Within r²SCAN+rVV10, Zr₂PTe₂ (R3̄m) is found to have a volume of 25 Å³ per atom. Within r²SCAN+rVV10, In2GeI8 (C2/m) is found to have a volume of 41 Å³ per atom. Within r²SCAN, Na₂Pb₂TeSe₂ (R3̄m) is found to have a volume of 30 Å³ per atom. Within r²SCAN, Sr6Mn2TiGe3O18 (P-3m1) is found to have a volume of 11 Å³ per atom. Li₃Nb₂VO₆ (Cmcm) was studied in r²SCAN, where its volume equals 9 Å³ per atom. LiMg₂CdAlS₅ (C2) was studied in r²SCAN+rVV10, where its volume equals 22 Å³ per atom. ZnHfTiO5 (Pmma) was studied in r²SCAN, where its volume equals 12 Å³ per atom. Within r²SCAN, HgZn₂Al₃ (P6₃/mmc) is found to have a volume of 17 Å³ per atom. Mg₃Be₈SnTe₁₂ (P1) was studied in HSEsol, where its volume equals 26 Å³ per atom. Pd₃As (I4̄) was studied in B3LYP, where its volume equals 16 Å³ per atom. Ta₂WO₈ (Cmmm) was studied in r²SCAN, where its volume equals 12 Å³ per atom. Within r²SCAN, Lu₃Ni₇B₂ (P6₃/mmc) is found to have a volume of 13 Å³ per atom. Sr₄Sb₆O₁₉ (I4₁/amd) was studied in r²SCAN, where its volume equals 15 Å³ per atom. Within r²SCAN, C40 TiSi₂ is found to have a volume of 14 Å³ per atom. In experiments on TiSi2 (Fddd), the volume is 14.14 Å³/atom (diffraction). Within r²SCAN, Ti₈Ru₁₃Ge₇ (P4/nmm) is found to have a volume of 14 Å³ per atom. Within DFT-LDA, Zr₇WB₁₆ (P6/mmm) is found to have a volume of 10 Å³ per atom.